Simulation summary

Compound, Symmetry, Case, Method, Remark, Result, experiment
monoclinic Ag4ZnIn2, C2/m, "(100) facet, 5.8 Å thick layer", HSE06 hybrid DFT, -, work function 4.05 eV, -
NiPbF6, R-3, "(10-10) surface, 6.0 Å film", HISS, -, maximum site-projected spin moment 1.804 μB, -
orthorhombic Cu2ZnSnS2Te2, Fmm2, -, r2SCAN meta-GGA, -, volume per atom 24.0 Å³ per atom, -
CuAl2Se3I, Cm, "(010) surface, 3.9 Å film", DFT (PBEsol), -, EA 3.68 eV, -
tetragonal BaAuAl6, P4/mmm, "neutral vacancy on the Al sublattice (V(Al)) (5-fold site), 32-atom supercell", HISS, -, DOS near EF (about ±0.4 eV) 0.228 states/eV per atom, -
Ca2Rh6B, Fm-3m, -, PET-OMAD-S (machine-learned potential), -, frequency of the lowest Γ-point optical mode (negative values denote imaginary frequencies) 97.65 1/cm, -
Pt2Al, -, "(100) surface slab, ca. 11 Å thick", rev-vdW-DF2, -, work function 4.98 eV, -
Zr3AlN, -, "(110) surface slab, ≈10 Å thick, Al → Zn substitution at the outermost Al sites", r2SCAN meta-GGA, -, DOS near EF (about ±0.2 eV) 0.812 states/eV per atom, -
triclinic Rb2AgPS4, P-1, "(001) facet, 10.1 Å thick layer", HSE06 hybrid DFT, -, valence band maximum below the vacuum level 4.68 eV, -
cubic Ni4CuIn, F-43m, "neutral In-on-Ni antisite (In(Ni)), 24-atom supercell", DFT (PBEsol), not the ground state; doubtful, DOS near EF (about ±0.4 eV) 0.953 states/eV per atom, -
layered perovskite Sr2RuO4, I4/mmm, "P substituting for Ru, 1 in 5", r²SCAN+D3(BJ), "doubtful: the average over energy may be far from the value at the Fermi level itself, and can even change the other way", DOS near EF (about ±0.4 eV) 0.355 states/eV per atom, -
Rb2ThSnS4, P2/m, -, DFT (PBEsol), -, calculated widest band gap in the vicinity of the Fermi level 1.305 eV; calculated gap between the highest occupied and lowest unoccupied levels 1.305 eV, -
AlB2-type magnesium diboride, -, "(10-11) facet, 8.5 Å thick layer", r2SCAN meta-GGA, -, calculated Eg 0.00 eV, "bulk MgB2 (P6/mmm): band gap = 0 eV (a metal, no gap)"
orthorhombic Mn2Fe3Ga3, Pmmm, "neutral vacancy on the Fe sublattice (V(Fe)) (site 1 of 3), 32-atom supercell", r2SCAN meta-GGA, -, average nearest-neighbor outward relaxation at the defect site -0.018 Å; maximum atomic displacement in the host lattice 0.046 Å, -
tetragonal Cs2CuBrCl6, I4/mmm, "(100) facet, 7.5 Å thick layer", HSE06 hybrid DFT, -, calculated Eg 1.77 eV, -
monoclinic Ba3Sr3Bi2SbCl3, Cm, -, DFT (PBEsol), -, volume per atom 36.3 Å³ per atom, -
KICl2, C2/c, "(001) surface, 8.7 Å film", SG4, -, surface energy 0.04 J m-2, -
hexagonal CaRu6P4, P-6m2, "Se-for-P substitution (Se(P)) (9-fold site), 1 out of 12", r²SCAN+rVV10, -, ΔE_sub 2.15 eV, -
tetragonal Hf2CrRh, P4/mmm, "(110) facet, 4.5 Å thick layer", HSE06 hybrid DFT, -, calculated Eg 0.00 eV, -
Rb2PdI6, Fm-3m, "(111) surface, 12.8 Å film", SCAN+rVV10, -, EA 5.37 eV, -
tetragonal Cu2ZnGeTe4, I-42m, "Si-for-Ge substitution (Si(Ge)), 1 out of 4", r2SCAN meta-GGA, -, ΔE_sub 0.01 eV, -
cubic Ba2FeWO6, Fm-3m, "Au-for-Fe substitution (Au(Fe)), 1 out of 4", r²SCAN+rVV10, -, net spin magnetisation per cell 12.64 μB; maximum site-projected spin moment 3.804 μB, -
hexagonal WMo2Te6, P-6m2, "neutral Mo-on-W antisite (Mo(W)), 36-atom supercell", DFT-LDA, -, calculated widest band gap in the vicinity of the Fermi level 0.832 eV; calculated gap between the highest occupied and lowest unoccupied levels 0.832 eV, -
rhombohedral Os7Ru2As6, R3, -, r2SCAN meta-GGA, -, ρ 14.22 g/cm³; mean nearest-neighbour distance 2.437 Å; unit-cell edge length a 6.927 Å; cell parameter along the c axis 16.73 Å; average distance between Ru and its 4 nearest neighbours 2.405 Å; average distance between Os and its 4 nearest neighbours 2.501 Å, -
LiNbO3-type MgTiO3, R3c, "W substituting for Mg, 1 in 8", HSE06 hybrid DFT, -, unit-cell edge length a 5.084 Å; cell parameter along the c axis 13.71 Å; mean dopant–neighbour distance over the 6 closest atoms 2.093 Å; ΔV_atom/V_atom 1.008 %, -
CoSn4, I41/acd, "(110) surface, 6.5 Å film", HSE06 hybrid DFT, doubtful: it includes the strain energy of another functional's geometry, surface energy 0.74 J m-2, -
tetragonal LaCoPdP2, P4/nmm, "(110) facet, 8.2 Å thick layer", HSE06 hybrid DFT, -, work function 4.06 eV, -
MgCdSSe, P3m1, "(11-20) surface, 10.4 Å film", r2SCAN meta-GGA, -, surface energy 0.47 J m-2, -
tetragonal Pt2Ni5, I4/mmm, "(101) facet, 7.9 Å thick layer", DFT-LDA, -, work function 4.98 eV, -
V5CoPt4, P4/mmm, "(110) surface, 5.6 Å film", r2SCAN meta-GGA, -, surface energy 2.78 J m-2, -
PdAu7Ag4, P-1, -, r2SCAN meta-GGA, -, unit-cell edge length a 5.001 Å; b-axis length 5.814 Å; cell parameter along the c axis 7.637 Å, -
tetragonal Mg3Zn2Sn, P4/mmm, "(110) facet, 4.7 Å thick layer", BEEF-vdW, doubtful, work function 3.94 eV, -